DFT results

We ran HSE on the (001) surface of CaMgSi (space group Pnma) (8.2 Å film) and found that its computed energy gap is 0.51 eV. As measured, bulk CaMgSi (Pnma) has a band gap of 0.26 eV (photoemission).

We ran GGA-PBE on cotunnite-type barium iodide (001) (10.8 Å slab) and found that its computed energy gap is 4.08 eV.

We ran GGA-PBEsol on the (110) surface of B2 GaCo (space group Pm-3m) (12.2 Å film) and found that its computed energy gap is 0.00 eV.

We ran r2SCAN+rVV10 on TiSSe (space group P6₃mc) and found that its computed energy gap is 0.00 eV.